First-principles data

Formula; Space group; System; lab value; Method; Result
2H-niobium ditelluride; P63/mmc; -; NbTe2 (hexagonal): density 7.6 g/cm³ (298 K); r2SCAN+rVV10; "density 7.02 g/cm³; energy above competing phases -48 meV/atom; cohesive energy 4.47 eV/atom; states at Fermi level 0.47 per eV per atom"
(1 0 -3)-oriented barium orthotitanate surface; P21/c; -; -; r²SCAN; surface energy 0.7 J/m2
rhenium heptoxide; P2/c; -; -; a learned potential, which relaxed it where DFT didn't; "volume, as a learned potential alone relaxes it 15.26 Å³ per atom; formation energy, as a learned potential alone relaxes it -1.459 eV per atom; energy above rivals, as a learned potential alone relaxes it 35 meV per atom"
Ca2NiN2; I4/mmm; -; volume 15.56 Å³/atom (297 K, diffraction); r2SCAN+rVV10; volume 15 Å³/atom
Cs3AlO3; P21/c; gap: G0W0, wavelength: 589, thickness: 500; -; r²SCAN; computed Kane energy of the transition across the least direct gap 0.00 eV
xenotime-type europium(III) arsenate; -; -; -; HSE06+D3; "largest atomic moment 5.89 μB; magnetisation 0.87 T; lead of parallel spins over the best other order 0.0 meV per magnetic atom"
KLaTc2O6; Pmma; -; -; r2SCAN+rVV10; net magnetic moment 0.0 μB/atom
ScRuRhSb; P4/nmm; -; -; r²SCAN; formation energy -0.7 eV/atom
HfPtGa; P63mc; -; -; r²SCAN; volume 19 Å³/atom
VIBr; Pca21; -; -; r²SCAN; "density 5.05 g/cm³; energy above competing phases 113 meV/atom; cohesive energy 3.39 eV/atom"
indium(I) bromide; Cmcm; -; band gap 2.13 eV (an indirect exciton gap, at 2 K, by wavelength-modulated absorption, on a single crystal); GW (G₀W₀@HSE06); computed band gap 1.9 eV
YAg2BiSe4; R-3m; -; -; r2SCAN+rVV10; net magnetic moment 0.0 μB/atom